Simulation summary

| Compound | Space group | Case | Method | Remark | Result | expt. |
|---|---|---|---|---|---|---|
| rock-salt gallium nitride | - | Li(Ga) defect, substitution level 1/27 | r²SCAN | - | ΔE_sub 0.99 eV | - |
| BaMn2C2 | I4/mmm | (101) surface, 10.2 Å film | optPBE-vdW | - | average DOS within approximately ±0.2 eV of the Fermi level 0.686 states/eV per atom; spin polarisation of the electronic states near the Fermi level -17.29 %; largest local magnetic moment (spin contribution) 1.475 μ_B | - |
| orthorhombic Mn3Pt2Ni5 | Pmmm, #47 | (110) face, thickness t = 4.2 Å | MACE-MPA-0 (machine-learned potential) | - | γ_surf 1.47 J/m^2 | - |
| delafossite copper aluminum oxide | R-3m, #166 | Pd(Al) defect, substitution level 1/13 | r2SCAN+D3(BJ)-ATM | - | ΔE_sub 7.97 eV | - |
| rhombohedral Co2AgAl4 | R-3m, #166 | - | GGA-PBEsol | - | c13 64.96 GPa; c33 271.5 GPa; c44 40.25 GPa; largest local magnetic moment (spin contribution) 0.614 μ_B; polycrystalline Poisson's ratio ν (Hill average) 0.314; longitudinal sound velocity vl (polycrystalline) 5.869 km/s | - |
| rhombohedral Co3Sn2Se2 | R-3m, #166 | I(Se) defect, substitution level 1/8 | GGA-PBEsol | - | ΔE_sub 1.55 eV | - |
| trigonal MgBeZnTe3 | P3m1, #156 | - | HSE | - | average volume per atom 28.2 Å³ per atom | - |
| Ni2AuInSb | P3m1 | neutral Sb vacancy, 45-atom cell, from the pure elements | BLYP | doubtful: it includes the strain energy of another functional's geometry | E_f 0.20 eV | - |
| trigonal V2W3C2N3 | P3m1, #156 | - | HSE | - | average DOS within approximately ±0.4 eV of the Fermi level 0.153 states/eV per atom | - |
| monoclinic Sr5Si4 | C2/m, #12 | - | MACE-MPA-0 (machine-learned potential) | - | polycrystalline shear modulus in the Voigt-Reuss-Hill approximation 24.41 GPa; E_Hill 60.42 GPa; polycrystalline Poisson's ratio ν (Hill average) 0.238; longitudinal sound velocity vl (polycrystalline) 4.530 km/s; isotropic aggregate VS 2.658 km/s; elastic Debye temperature θD 284.3 K | - |
| orthorhombic Hf3Rh2PdGaAl2 | Amm2, #38 | (010) face, thickness t = 6.2 Å | TASK | - | calculated band-gap energy 0.00 eV | - |
| monoclinic Fe2Pt2Cu5Ni | Pm, #6 | - | r²SCAN | doubtful: it includes the strain energy of another functional's geometry | ΔHf 0.00 eV/atom | - |
| TiWCoPt | Pmmm | neutral Pt vacancy, 32-atom cell | r²SCAN | - | average DOS within approximately ±0.4 eV of the Fermi level 0.903 states/eV per atom | - |
| triclinic sodium orthotitanate | P-1, #2 | neutral H(i) defect, supercell of 36 atoms | r²SCAN | - | largest displacement of a host atom 0.697 Å | - |
| Pt2Al3 | P-3m1 | - | GGA-PBEsol | - | ΔHf -0.97 eV/atom | formation enthalpy = -475 kJ/mol (quoted from the de Boer and Pretorius compilations) |
| ScZrN2 | R-3m | - | GGA-PBEsol | - | average volume per atom 11.5 Å³ per atom | - |